r²SCAN+rVV10 predicts that F8 In1 Nb1 (P1) has a calculated Eg^dir of 4.76 eV.
HSE predicts that N2 S1 Sr2 (I41/amd) has a calculated Eg^dir of 1.81 eV.
HSE predicts that indium vanadate (I41/amd) has a calculated Eg^dir of 4.16 eV.
Measurements on Zr0.5Ti0.5O2 (alloy, Pbcn) find a band gap of 3.65 eV (diffuse reflectance at room temperature). r²SCAN+U predicts that ordered Zr0.5Ti0.5O2 (C2) has a calculated Eg^dir of 3.39 eV.